Computed values

We ran PBE0@PBE on a freestanding sheet of 4H-PbI2 (space group P63mc) (2-layer slab) and found that its ionization energy is 7.16 eV.
We ran PBE+D3(BJ) on Mo2ReS6 (space group Cm) and found that its mean atomic volume is 17.0 A^3/atom.
We ran PBE on Cd(Al) (6-fold site) in Sc3YAl2N6 (space group C2) (1/6 substitution) (remark: doubtful: the moment doesn't fit the electron count, so bands are partly filled on this k-mesh) and found that its M_tot per cell is 0.777 Bohr magnetons and its maximum local spin moment is 0.121 Bohr magnetons.
We ran PBE on the (100) surface of Ir2GeSi (space group P21) (14.5 Å film) and found that its density of states N(E) averaged over approximately E_F ± 0.2 eV is 0.324 states/eV per atom.
We ran PBEsol on zincblende InBi(110) surface (slab thickness = 4.7 Å) and found that its E_vac − E_CBM is 3.69 eV.
When GaSe (P-6m2) is measured, the ionisation energy is 5.4 eV (ultraviolet photoemission in ultrahigh vacuum). We ran revPBE+D3(BJ) on a freestanding sheet of γ-GaSe (number of layers: 1) and found that its ionization energy is 5.74 eV.
We ran r²SCAN+D3(BJ) on W2MoS5Se (space group Cm) and found that its mean atomic volume is 18.4 A^3/atom.
When a neutral Cu interstitial in Mg5S4Te (space group R-3m) (30-atom cell, from the pure elements) is calculated with PBE (remark: doubtful: it includes the strain energy of another functional's geometry), the formation energy is 2.52 eV.
We ran PBE+D3(BJ) on the (100) surface of Ga2AlAs2Sb (space group I-4m2) (4.2 Å film) and found that its E_vac − E_CBM is 3.93 eV.
When Ni2GeSi(100) surface (space group P21) (slab thickness = 13.8 Å) is calculated with PBEsol, the density of states N(E) averaged over approximately E_F ± 0.2 eV is 0.406 states/eV per atom.
We ran PET-OMat-S (machine-learned potential) on Sc3Al2N5 (space group Immm) and found that its B_0 is 210 GPa.
When In2Hf2O7 (space group C2/m) is calculated with PBEsol, the mean atomic volume is 14.9 A^3/atom.
When InGaNAs (space group P3m1) is calculated with LDA, the ΔH_f is 0.10 eV per atom.
We ran r2SCAN on L12 Ag3Au (space group Pm-3m) and found that its B_0 is 115 GPa.
When Bi(Pb) in Ca2Au2Pb (space group P4/mbm) (1/6 substitution) is calculated with revPBE+D3(BJ), the density of states N(E) averaged over approximately E_F ± 0.4 eV is 0.429 states/eV per atom.
When BaSrRhO4 (space group I4mm) is calculated with PBEsol, the density of states N(E) averaged over approximately E_F ± 0.4 eV is 0.522 states/eV per atom, the spin polarization near E_F is -11.47 % and the maximum local spin moment is 0.252 Bohr magnetons.